Calculated properties

melilite-type K2CoV2O7 by r²SCAN+U → gap slope with pressure -27.0 meV/GPa, calculated gap slope with log volume 1.07 eV, calculated least direct gap slope with log volume 1.00 eV, log moment slope with log volume 0.00, hydrostatic bulk modulus 39.6 GPa
YMg2Ti3S8 (space group R-3m) by DFT-r2SCAN → gap slope with pressure -22.8 meV/GPa, calculated gap slope with log volume 1.70 eV, calculated least direct gap slope with log volume 1.60 eV, log moment slope with log volume 0.45, hydrostatic bulk modulus 74.3 GPa
C11H15NO2 (space group P21) by r²SCAN+rVV10 → gap slope with pressure -39.4 meV/GPa, calculated gap slope with log volume 0.54 eV, calculated least direct gap slope with log volume 0.54 eV, hydrostatic bulk modulus 13.8 GPa
Be2GeSiAs4 (space group I-4) by DFT-r2SCAN → gap slope with pressure -16.5 meV/GPa, calculated gap slope with log volume 1.33 eV, calculated least direct gap slope with log volume 2.09 eV, hydrostatic bulk modulus 80.4 GPa
CdZnSeS (space group R3m) by DFT-r2SCAN → gap slope with pressure 25.4 meV/GPa, calculated gap slope with log volume -1.52 eV, calculated least direct gap slope with log volume -1.52 eV, hydrostatic bulk modulus 59.8 GPa
diindium triselenide (In2Se3) (space group C2/m) by r²SCAN+rVV10 → gap slope with pressure -43.6 meV/GPa, calculated gap slope with log volume 1.87 eV, calculated least direct gap slope with log volume 1.41 eV, hydrostatic bulk modulus 42.8 GPa [measured: bulk modulus = 41.7 GPa (beta' (monoclinic, layered), powder, synchrotron XRD in diamond anvil cell)]
Sr2TiVO6 (space group C2/m) by r²SCAN+U → gap slope with pressure -11.6 meV/GPa, calculated gap slope with log volume 2.20 eV, calculated least direct gap slope with log volume 1.26 eV, log moment slope with log volume 0.54, hydrostatic bulk modulus 189 GPa
LaAgSn2Se4 (space group P2/m) by r²SCAN+rVV10 → gap slope with pressure -15.2 meV/GPa, calculated gap slope with log volume 0.86 eV, hydrostatic bulk modulus 57.0 GPa
BaAgNiF6 (space group C2) by r²SCAN+U → gap slope with pressure -19.1 meV/GPa, calculated gap slope with log volume 1.10 eV, calculated least direct gap slope with log volume 1.09 eV, log moment slope with log volume 0.03, hydrostatic bulk modulus 57.5 GPa
monoclinic silver(I) carbonate by DFT-r2SCAN → gap slope with pressure 13.6 meV/GPa, calculated gap slope with log volume -0.63 eV, calculated least direct gap slope with log volume -0.59 eV, hydrostatic bulk modulus 46.2 GPa
lutetium pyrosilicate (Lu2Si2O7) (space group P4_32_12) by DFT-r2SCAN → gap slope with pressure 33.8 meV/GPa, calculated gap slope with log volume -5.78 eV, calculated least direct gap slope with log volume -5.88 eV, hydrostatic bulk modulus 171 GPa
rubidium chlorochromate (RbCrO3Cl) (space group P2_1/c) by DFT-r2SCAN → gap slope with pressure -34.4 meV/GPa, calculated gap slope with log volume 0.52 eV, calculated least direct gap slope with log volume 0.56 eV, hydrostatic bulk modulus 15.0 GPa